Computed values

## ordered Mg0.5Zn0.5O (space group I-42d, #122), -1% (100) biaxial strain
PBEsol results
remark: without LO-TO splitting
highest zone-center phonon frequency: 550 cm⁻¹

## Li-Ga compound LiGa (space group Fd-3m, #227)
AM05 results
volume: 14.8 Å³ per atom
experiment: volume 14.67 Å³/atom (diffraction)

## potassium cadmium chloride (K3Cd2Cl7) (space group I4/mmm, #139), -2.25% (100) biaxial strain
MACE-MPA-0 (machine-learned potential) results
volume: 29.6 Å³ per atom

## TiZr2Ta5Si4 (space group Cmm2)
revTPSS results
density of states within about 0.4 eV of the Fermi level: 0.591 states/eV per atom

## Pd-Co compound PdCo5 (space group P-6m2, #187), +2.4% biaxial strain parallel to (11-20), zero out-of-plane strain
PBE results
remark: doubtful
energy relative to the unstrained cell: 17.35 meV/atom

## MnZnSn2O6 (space group R3)
PET-OMat-S (machine-learned potential) results
bulk modulus: 135 GPa

## ordered W0.5Mo0.5S2 (space group P-6m2, #187)
PET-MAD-S 1.6+D3(BJ) (machine-learned potential) results
volume: 17.9 Å³ per atom

## Mg2CdSn5Se8 (space group Pm)
rev-vdW-DF2 results
volume: 27.7 Å³ per atom

## WTaSe4 (space group P-3m1)
rVV10 results
remark: without LO-TO splitting
highest zone-center phonon frequency: 279 cm⁻¹

## CsNaCl2 (space group R-3m)
PET-OMAD-S (machine-learned potential) results
lowest optical phonon at the zone centre (negative if imaginary): 74.53 cm⁻¹

## ordered Ge0.2Si0.8C (space group P3m1, #156)
PBE results
hole mass (harmonic mean over directions): 0.553 m_e

## ordered Sn3P0.5As1.5 (space group R-3m, #166), at a pressure of 0.5 GPa
PBEsol results
change in volume: -1.002 %

## tantalum niobium vanadium oxide (TaNbV2O10) (space group Pm, #6), +2% axial strain in the [010] direction
PBE results
mean electron effective mass: 2.58 electron masses

## Zn2SiO4 (space group Fd-3m, #227)
AM05 results
remark: doubtful: it includes the strain energy of another functional's geometry
formation energy: -1.89 eV per atom
experiment: Zn2SiO4 (willemite, R-3): formation enthalpy -1645 kJ/mol (298 K)

## ordered Ge0.5Sn0.5 (space group Fm-3m, #225)
GFN1-xTB (tight binding) results
volume: 20.9 Å³ per atom

## Fe-Co-Pt-Ni compound FeCo3PtNi3 (space group P-4m2, #115)
PBE results
net magnetic moment: 1.24 μB per atom

## AgCuAl2 (space group Imm2), on the lattice of NiCuAl2
r2SCAN results
computed band gap: 0.00 eV

## Ag-Pd-Sn compound Ag2PdSn (space group Pmm2, #25)
PW91 results
volume: 18.4 Å³ per atom

## SCl (space group Aea2, #41)
LDA results
remark: doubtful: it relaxed to a cell whose proportions differ from the given one's by over 8%
hole mass (harmonic mean over directions): 2.664 m_e

## vanadium tin sulfide (VSnS4) (space group P3m1, #156), -1.5% (0001) biaxial strain
PBEsol results
computed band gap: 0.00 eV

## ordered NbAs0.5P0.5 (space group Pc, #7)
PBE results
volume: 16.8 Å³ per atom

## lead zirconium titanium oxide (Pb3ZrTi2O9) (space group Pm, #6), -0.8% (010) biaxial strain
SevenNet-l3i5+D3(BJ) (machine-learned potential) results
energy relative to the unstrained cell: 0.949 meV/atom
mean in-plane stress, positive in tension: -1.432 GPa

## La2GeI2 (space group R-3m)
HSE06 results
computed smallest direct gap: 0.655 eV

## Pt-Cu compound PtCu3 (space group C2/m, #12), -2.25% (100) biaxial strain
r2SCAN results
density of states within about 0.2 eV of the Fermi level: 0.356 states/eV per atom
mean Fermi velocity: 6.898 10⁵ m/s
energy relative to the unstrained cell: 14.96 meV/atom
mean in-plane stress, positive in tension: -8.610 GPa